DFT results

LAK gives a sheet of PtSe2 (+1% uniaxial strain in its plane, at right angles to a shortest lattice vector, other dimensions held) (remark: doubtful) an electron band mass of 0.32 m_e.
DFT (PBE) gives rutile HfO2 an E − E_fluorite of -66.09 meV/atom.
PBE+D3(BJ) predicts that trigonal Te has an elastic constant C44 of 47.71 GPa, a Poisson's ratio (Voigt–Reuss–Hill average) of 0.230, a longitudinal wave speed cL in a polycrystal of 3.215 km s⁻¹, a transverse wave speed cT in a polycrystalline solid of 1.904 km s⁻¹ and a ΘD (elastic) of 197.6 K. Measurements on Te (P3221) find a C44 of 31 GPa, a Poisson's ratio of 0.33 (hexagonal), a longitudinal speed of sound of 2610 m/s, a transverse speed of sound of 1.41 km/s (polycrystal, 98% dense, ultrasonic pulse-echo) and a Debye temperature of 153 K (trigonal).
DFT (PBE) predicts that Ni2 P1 Pt6 Tm2 [Amm2] has an enthalpy of formation of -0.83 eV/atom.
PBE+U gives Gd5 Ge2 Si1 [Cmcm] an enthalpy of formation of -0.71 eV/atom.
DFT (PBE) predicts that Ge4 Hf1 N8 Si1 [C2/m] (-2.25% uniaxial strain along [001]) has an electron band mass of 0.24 m_e.
DFT (PBEsol) predicts that alpha-Si3N4 [P31c] (-2.4% biaxial strain in the (0001) plane) has a strain along the (0001) plane normal of 1.510 %.
GLLB-SC predicts that ordered Ga0.5Al0.5N [R3m] has a calculated electronic band gap of 4.36 eV.
DFT (PBE) predicts that Fe1 Si1 [Fm-3m] (remark: not the ground state) has a density of states within about 0.2 eV of the Fermi energy of 1.391 states/eV per atom, a Fermi-surface average of vF of 2.558 10⁵ m/s, a spin polarization ratio near the Fermi energy of -61.68 % and a highest spin magnetic moment among all atomic sites of 1.238 μB.
DFT (PBE) gives Al1 Fe1 La2 O6 [P4/mmm] (at 8 GPa) (remark: doubtful) a highest spin magnetic moment among all atomic sites of 1.932 μB.
DFT (PBEsol) gives Ge5Si3 [Cm] a calculated electronic band gap of 0.17 eV.
r²SCAN+D3(BJ) gives B1 N1 [F-43m] an atomic volume of 5.9 Å³/atom. In the lab, it shows a volume of 5.91 Å³/atom (diffraction).